Simulation summary

Formula; Symmetry; System; measured; Method; Remark; Result
trigonal HfSiC2; P3m1, no. 156; In on the Si site (site 3 of 3), 1 in 9; -; PBE; doubtful: the moment doesn't fit the electron count, so bands are partly filled on this k-mesh; "total spin magnetic moment of the cell 0.596 Bohr magnetons; maximum site-projected spin moment 0.035 Bohr magnetons"
In3PAsSb; P3m1; -; -; PBE; without LO-TO splitting; ω_max(Γ) 280 cm-1
monoclinic HfSnGe2Si4O16; C2, no. 5; -; -; PBE; -; E_f -2.33 eV per atom
trigonal ZrSeTe; P3m1, no. 156; free-standing 2D crystal, 3 layers; -; PBE+D3(BJ); -; DOS near E_F (about ±0.2 eV) 0.250 states/eV per atom
monoclinic Ru2GeSi; P2_1, no. 4; -; -; PBE; -; volume 13.9 Å³/atom
trigonal K2Pb2PSb; P3m1, no. 156; Si on the P site, 1 in 4; -; PBE; doubtful; "total spin magnetic moment of the cell 0.321 Bohr magnetons; maximum site-projected spin moment 0.052 Bohr magnetons"
3R-WS2; R3m; sheet, 1 layer; bulk WS2 (3R, R3m): smallest direct gap 2.06 eV (77 K, A exciton transition energy, exciton binding not added); HSE06@PBE; -; computed minimum vertical band gap 2.372 eV
cubic Zn3Sb2P4; P-43m, no. 215; -; -; r2SCAN; -; bulk modulus 59 GPa
orthorhombic W2CoB2(100); Immm, no. 71; 9.5 Å film; -; LDA; -; computed band gap 0.00 eV
trigonal Cu2ZrP2; P-3m1, no. 164; -; -; LDA (VWN); -; DOS near E_F (about ±0.2 eV) 0.145 states/eV per atom
GeSb2Te4; -; sheet; -; HSE06; -; "computed widest gap in the density of states around E_F 1.014 eV; computed E_LUMO − E_HOMO 1.014 eV"
rhombohedral Zn2STe(11-20); R3m, no. 160; 6.1 Å film; -; PBE; -; valence band maximum below the vacuum level 5.48 eV
monoclinic Al6S7; P2_1/m, no. 11; -; -; optB88-vdW; doubtful: it includes the strain energy of another functional's geometry; E_f -1.11 eV per atom
trigonal WMoC; P3m1, no. 156; -; -; PBEsol; -; "elastic constant C13 232.2 GPa; elastic constant C33 527.7 GPa; elastic constant C44 156.2 GPa; VRH Poisson's ratio 0.280; v_L (polycrystal) 6.330 km/s; transverse sound velocity v_t of the polycrystalline aggregate 3.500 km/s"
SnSi5C6; P3m1; neutral C vacancy (site 1 of 6), 48-atom cell, from the pure elements; -; MACE-MPA-0+D3(BJ) (machine-learned potential); -; formation enthalpy 2.36 eV
orthorhombic Si3Ge2Sn; Imm2, no. 44; -; -; PBE; -; computed band gap 0.20 eV
wurtzite indium(III) phosphide(10-10); -; 3.6 Å film; InP (F-43m): electron affinity 4.35 eV; LDA; -; E_vac − E_CBM 3.53 eV
WHfO4; Pmmm; (100) surface, 7.6 Å film; -; PBE; -; computed band gap 0.00 eV
rhombohedral YScAl2N4(11-20); R-3m, no. 166; 6.2 Å film; -; PBE; -; computed minimum vertical band gap 1.596 eV
β-YDS(110); -; 10.7 Å film; -; r2SCAN+rVV10; -; E_vac − E_CBM 1.71 eV
c-silicon(001); -; 6.8 Å film, hydrogen-capped; bulk Si (diamond structure, Fd-3m): band gap 1.12 eV; PBEsol; -; computed band gap 1.55 eV
wurtzite mercuric sulfide; -; -; HgS (F-43m): volume 25.05 Å³/atom (diffraction); rev-vdW-DF2; -; volume 26.9 Å³/atom
monoclinic Pb2GeSiO8; C2/m, no. 12; -; -; r2SCAN; doubtful; volume 11.2 Å³/atom
wurtzite indium(III) arsenide(11-20); P6_3mc, no. 186; 4.3 Å film; InAs (F-43m): ionisation energy 5.3 eV (photoemission threshold); LDA; -; valence band maximum below the vacuum level 5.48 eV